Simulation summary

## tetragonal argentic oxide [P42/mmc, #131], N-on-O substitution, 12.5% N doping
r2SCAN results
lattice constant a: 3.223 Å
lattice parameter c: 5.535 Å
mean dopant-site bond length (CN = 4): 2.098 Å
relative change in mean atomic volume: -1.014 %

## In [Fm-3m], (110) surface, 9.8 Å film
LDA results
average nearest-neighbour interatomic distance: 3.137 Å
film thickness (nucleus to nucleus): 7.721 Å
smallest interatomic separation: 3.133 Å

## wurtzite InN [P63mc], (11-20) surface, 7.1 Å film
HSE06+D3(BJ) results
conduction band minimum below the vacuum level: 4.70 eV
measured: InN (P63mc): electron affinity = 5.8 eV (approximate)

## trigonal Mg8CaSr3 [P3m1, #156]
PBEsol results
remark: doubtful
mean density of states in a window of roughly ±0.4 eV centred on EF: 0.766 states/eV per atom

## rhombohedral CdAu [R-3m, #166]
PBEsol results
lattice constant a: 3.013 Å
lattice parameter c: 13.96 Å
density: 14.03 g cm⁻³
average nearest-neighbour interatomic distance: 2.906 Å
average distance d_avg from Cd to the 12 nearest atoms: 2.960 Å
measured: CdAu (trigonal, P31m): density = 14.02 g/cm³ (298 K, X-ray density, X-ray diffraction)

## gold, (110) slab, roughly 13 Å in thickness, outermost Au sites occupied by Pd
PBEsol results
remark: doubtful
mean density of states in a window of roughly ±0.2 eV centred on EF: 0.437 states/eV per atom

## tetragonal NbTiPb2O6 [P4/mmm, #123], F-on-O substitution (next to 1 Nb and 1 Ti), 1 in every 18 substituted
PBE results
mean density of states in a window of roughly ±0.4 eV centred on EF: 0.316 states/eV per atom

## trigonal GaIn2AsSb2 [P3m1, #156]
PET-OMat-S (machine-learned potential) results
lowest zone-centre optic mode frequency (negative when imaginary): 32.37 1/cm

## orthorhombic AlGaInP3 [Imm2, #44], Si-on-P substitution (next to 2 Al and 2 In), 1 in every 15 substituted
PBEsol results
energy of substitution: 2.15 eV

## monoclinic CdPbI4 [P2/m, #10], free-standing 2D crystal, 1-layer-thick film
LDA results
conduction band minimum below the vacuum level: 4.21 eV

## (10-10)-oriented WZ aluminium arsenide surface, film thickness 10.4 Å
PBEsol results
surface energy per unit area: 0.71 J m-2

## LaScBr4Cl2 [Pm]
HSE06 results
calculated E_gap: 3.53 eV

## TiSiN2O [P21]
SevenNet-l3i5 (machine-learned potential) results
Hill shear modulus: 43.03 GPa
Hill Young's modulus EH: 114.4 GPa
maximum zone-centre phonon frequency ω_max of the modelled cell: 919.6 1/cm
Poisson's ratio (Voigt–Reuss–Hill average): 0.329
aggregate compressional wave velocity VP: 7.815 km s⁻¹
vt (polycrystal): 3.945 km s⁻¹

## Cd2Hg2TeSSe2 [Pm]
HSE06 results
remark: doubtful: it includes the strain energy of another functional's geometry
energy of mixing ΔE_mix (reference states: CdHgSSe and CdHgTeSe, both in space group R3m): 9.911 meV atom⁻¹

## (10-10)-oriented wurtzite aluminium nitride surface, film thickness 13.5 Å
PBEsol results
conduction band minimum below the vacuum level: 3.04 eV
measured: AlN (P63mc): electron affinity = 1.9 eV

## monoclinic CdZnHg4Te6 [C2, #5]
PBEsol results
V/N: 29.3 Å³ per atom

## InGa2Sb3 [I-4m2], (100) surface, 8.8 Å film
PBEsol+D3(BJ) results
remark: doubtful: it includes the strain energy of another functional's geometry
surface energy per unit area: 0.74 J m-2

## tungsten silicide, (110) slab, with a thickness of about 11 Å
PBE results
WF: 4.29 eV

## tetragonal NbHfO4 [P-4m2, #115], In-on-Hf substitution, 1 in every 4 substituted
PBE results
lattice constant a: 3.566 Å
lattice parameter c: 5.273 Å
mean dopant-site bond length (CN = 4): 2.226 Å
relative change in mean atomic volume: 1.791 %

## tetragonal Ir2YSi2 [I4/mmm, #139]
LDA results
lattice constant a: 4.013 Å
lattice parameter c: 9.839 Å
density: 11.10 g cm⁻³
average nearest-neighbour interatomic distance: 2.515 Å
smallest interatomic separation: 2.374 Å
measured: a = 4.048 Å (ThCr2Si2-type (low-temperature polymorph), 300 K, powder XRD)

## hexagonal silicon(IV) oxide [P6322, #182], Ge-on-Si substitution, 1 in every 12 substituted
r2SCAN+D3(BJ) results
calculated largest energy gap near the Fermi level: 5.727 eV
calculated electronic gap between occupied and empty levels: 5.727 eV
measured: SiO2 (P3221): optical gap = 8.5 eV (the onset of absorption, not the exciton's peak, at 80 K, by optical absorption, on a single crystal)

## trigonal Ga2Al2Te2SeS [P3m1, #156]
PBE+D3(BJ) results
direction-averaged hole mass mh (harmonic mean): 0.309 m0
energy of mixing ΔE_mix (reference states: Ga4Te2SeS and Al4Te2SeS, both in space group P3m1): 27.48 meV atom⁻¹

## (10-10)-oriented wurtzite gallium mononitride surface [P63mc, #186], film thickness 5.5 Å
r2SCAN results
remark: doubtful: it includes the strain energy of another functional's geometry
surface energy per unit area: 1.92 J m-2

## Na2K2HCl3 [I4/mmm]
PBEsol results
remark: doubtful
direction-averaged hole mass mh (harmonic mean): 3.506 m0